First-principles data

Q: What does MACE-MPA-0 (machine-learned potential) give for VNb₂Mn₃ (space group I4/mmm) (remark: without LO-TO splitting)?
A: The top zone-centre optical mode is 294 cm-1.

Q: What does r²SCAN give for Ge₆SSe₃Te₂ (space group P3m1) (+2% biaxial strain in the (0001) plane)?
A: The computed bandgap is 0.7 eV.

Task: estimate the r²SCAN result for In₂B₃P₂Sb₃ (space group R3m).
Answer: E_f 0.2 eV atom⁻¹

Task: estimate the LDA result for B2 NiMn (space group Pm3̄m) (+1% biaxial strain in the (001) plane).
Answer: magnetization M 2.1 μB per atom

Task: estimate the r²SCAN result for CaLa₂ZrO₆ (space group R3) (remark: doubtful).
Answer: m_e* 1.32 m₀

Q: What does PET-OMat-S (machine-learned potential) give for Co₂ScO₆ (space group P3̄1m)?
A: The softest optical mode frequency at q = 0 (negative if unstable) is 190.8 cm-1.

Q: What does r²SCAN give for Mg₃GeO (space group Pm3̄m)?
A: The computed bandgap is 0.0 eV.

Q: What does HSE give for Rb₆OSe₂ (space group P3̄m1)?
A: The cell volume per atom is 34 Å³/atom.

Task: estimate the vdW-DF3-opt2 result for laitakarite (Bi₄Se₃) (space group R3̄m) (-1.2% uniaxial strain along [11-20]).
Answer: cell volume per atom 30 Å³/atom
In the lab, unstrained Bi4Se3 (R-3m) shows a volume of 30.08 Å³/atom (diffraction).

Q: What does GGA-PBEsol give for Li₃GdSb₂ (space group P3̄m1) (on the lattice of Li3AcSb2)?
A: The magnetization M is 1.2 μB per atom.

Task: estimate the PET-MAD-S 1.6 (machine-learned potential) result for B₂PSb (space group I4̄2d).
Answer: compression modulus 138 GPa

Q: What does MS0 give for Hf₂N₂Se (space group P6₃/mmc) (+1.6% biaxial strain in the (0001) plane, other dimensions held)?
A: The computed bandgap is 0.9 eV.

Task: estimate the TPSS result for SiAsS₃ (space group C2/m).
Answer: absorption edge at α = 10 μm⁻¹ 2.347 eV, R at 589 nm 34.12 %, optical constant n at 589 nm 3.807, absorption index k at 589 nm 0.094, optical constant n at 193 nm 1.624 and absorption index k at 193 nm 1.777

Q: What does r²SCAN+rVV10 give for WOF₄ (space group C2/c) (on the lattice of ReOF4)?
A: The computed bandgap is 4.9 eV.

Task: estimate the HSE result for a sheet of Ge2Bi2Se5 (+1% biaxial strain in its plane) (remark: doubtful: the cell may not be fully relaxed).
Answer: electron affinity (EA) 4.9 eV

Task: estimate the HSE result for ε-Ti2N (space group P42/mnm) (+1.2% biaxial strain in the (100) plane).
Answer: cell volume per atom 12 Å³/atom
As measured, unstrained Ti2N (P42/mnm) has a volume of 12.37 Å³/atom (diffraction).

Q: What does HISS give for C₃₄H₂₀F₄O₂ (space group P1̄) (at 4.5 GPa)?
A: The computed bandgap is 1.6 eV.

Q: What does r²SCAN+D3(BJ) give for chalcopyrite-type CuPN₂?
A: The median photon energy hν for optical transitions is 8.467 eV.

Q: What does HSE give for PbSi₃C₂Ge₂ (space group P4̄m2) (on the lattice of SnSi3C2Ge2)?
A: The computed bandgap is 0.0 eV.

Q: What does LDA give for NaSrSbCl6 (space group P312) (on the lattice of NaCaSbCl6)?
A: The hole effective mass m_h* harmonically averaged over directions is 1.168 m₀.

Task: estimate the GGA-PBEsol result for CaLa3Ni2Si2 (space group P1).
Answer: cell volume per atom 23 Å³/atom

Task: estimate the r²SCAN-L result for LaP₂ (space group Fm3̄m).
Answer: E_f -0.4 eV atom⁻¹

Q: What does PET-MAD-S 1.6 (machine-learned potential) give for Na₂TlInI₄ (space group Imma)?
A: The softest optical mode frequency at q = 0 (negative if unstable) is 19.59 cm-1.

Task: estimate the PBE+U result for RbK₂Co₃F₉ (space group P1).
Answer: computed band gap on the k-point mesh, which may exceed the true gap (0 if below 0.1 eV) 3.21 eV

Task: estimate the WC result for USb (space group Pm3̄m).
Answer: magnetization M 1.4 μB per atom

Q: What does r²SCAN give for CaNiSi₃ (space group Cmmm)?
A: The E_f is -0.5 eV atom⁻¹.

Q: What does r²SCAN give for NbVB2 (space group Amm2)?
A: The cell volume per atom is 10 Å³/atom.

Q: What does r²SCAN give for YbPt (space group Pm3̄m)?
A: The computed bandgap is 0.0 eV.

Task: estimate the optB88-vdW result for Au₅Zn (space group P6̄2m) (-1% uniaxial strain along [0001]).
Answer: average DOS within approximately ±0.2 eV of the Fermi level 0.275 states/eV per atom

Q: What does SOGGA give for GeSiC (space group Ima2) (at 9 GPa)?
A: The average DOS within approximately ±0.2 eV of the Fermi level is 0.305 states/eV per atom.

Q: What does GGA-PBEsol give for SrGaTaO₅ (space group C2/c) (-1.5% uniaxial strain along [010])?
A: The cell volume per atom is 14 Å³/atom.

Task: estimate the HSE result for Ca₄SnGeTe₆ (space group C2/m) (remark: doubtful).
Answer: m_e* 0.13 m₀